DFT results

formula, space group, case, functional, result, measured
Ba1 Mo2 O11 Se2, Cmc2₁, -, PBEsol, a-axis lattice constant 15.90 angstrom; b lattice parameter 7.909 angstrom; c 7.796 angstrom; density ρ 4.494 g/cm³; nearest-neighbor distance averaged over all atoms 1.797 angstrom; shortest center-to-vertex distance in the Mo coordination polyhedron 1.720 angstrom, "a = 15.883, b = 7.887, c = 7.78 Å (single crystal, single-crystal diffraction, on the paper's own axes)"
Ga2 La3 Ni4, C2/m, -1.6% biaxial strain in the (100) plane, r2SCAN, a-axis lattice constant 10.50 angstrom; b lattice parameter 4.150 angstrom; c 8.079 angstrom; density ρ 7.524 g/cm³; nearest-neighbor distance averaged over all atoms 2.576 angstrom; shortest center-to-vertex distance in the Ni coordination polyhedron 2.412 angstrom, -
L12 NbRu₃, -, -, r2SCAN, a-axis lattice constant 3.875 angstrom; density ρ 11.30 g/cm³; nearest-neighbor distance averaged over all atoms 2.740 angstrom; shortest center-to-vertex distance in the Nb coordination polyhedron 2.740 angstrom; maximum first-shell Nb–neighbour separation r_max 2.740 angstrom, -
lanthanum zirconate, C2/m, -3% biaxial strain in the (001) plane, HSE06, a-axis lattice constant 6.913 angstrom; b lattice parameter 9.780 angstrom; c 5.870 angstrom; density ρ 4.864 g/cm³; nearest-neighbor distance averaged over all atoms 2.044 angstrom; shortest center-to-vertex distance in the O coordination polyhedron 1.965 angstrom, unstrained La2Zr2O7 (Fd-3m): density = 5940 kg/m³
Mo3RuIrPt, Amm2, at 4 GPa, r2SCAN, a-axis lattice constant 8.912 angstrom; b lattice parameter 2.748 angstrom; c 14.39 angstrom; density ρ 14.63 g/cm³; nearest-neighbor distance averaged over all atoms 2.716 angstrom; shortest center-to-vertex distance in the Pt coordination polyhedron 2.739 angstrom, -
Al1 Fe1 H6 Na1, P312, -, HSE06, a-axis lattice constant 4.284 angstrom; c 5.076 angstrom; density ρ 2.303 g/cm³; nearest-neighbor distance averaged over all atoms 1.682 angstrom; shortest center-to-vertex distance in the Fe coordination polyhedron 1.594 angstrom; maximum first-shell Fe–neighbour separation r_max 1.594 angstrom, -
SiBi4Te7, P-3m1, -, r²SCAN+rVV10, a-axis lattice constant 4.340 angstrom; c 24.45 angstrom; density ρ 7.315 g/cm³; nearest-neighbor distance averaged over all atoms 3.047 angstrom; shortest center-to-vertex distance in the Si coordination polyhedron 2.955 angstrom; maximum first-shell Si–neighbour separation r_max 2.955 angstrom, -
Cr2Rh2C, R-3m, -, r2SCAN, a-axis lattice constant 2.731 angstrom; c 26.07 angstrom; density ρ 9.523 g/cm³; nearest-neighbor distance averaged over all atoms 2.200 angstrom, -
Co3P4, Immm, -, PBEsol, a-axis lattice constant 2.525 angstrom; b lattice parameter 3.284 angstrom; c 21.15 angstrom; mean first-shell distance at the Co site 2.372 angstrom, -
ordered LaAl₀.₇₅Ga₀.₂₅, C2/m, -, r2SCAN, a-axis lattice constant 7.717 angstrom; b lattice parameter 9.472 angstrom; c 5.748 angstrom; density ρ 5.583 g/cm³; nearest-neighbor distance averaged over all atoms 2.979 angstrom; conventional unit cell angle β 90.11 degrees, -
Cu1 Pd1 Rh6, C2/m, +0.75% biaxial strain in the (001) plane, r2SCAN, a-axis lattice constant 8.544 angstrom; b lattice parameter 11.47 angstrom; c 7.536 angstrom; density ρ 11.89 g/cm³; nearest-neighbor distance averaged over all atoms 2.648 angstrom; shortest center-to-vertex distance in the Pd coordination polyhedron 2.680 angstrom, -
HfGa2-type TiAl₂, -, +2% biaxial strain in the (001) plane, r2SCAN, a-axis lattice constant 4.027 angstrom; c 23.88 angstrom; density ρ 3.494 g/cm³; nearest-neighbor distance averaged over all atoms 2.738 angstrom; shortest center-to-vertex distance in the Ti coordination polyhedron 2.741 angstrom; maximum first-shell Ti–neighbour separation r_max 3.013 angstrom, "unstrained TiAl2 (I41/amd): density = 3.512 g/cm³ (X-ray density); unstrained TiAl2 (η, HfGa2 type, I41/amd): a = 3.971 Å"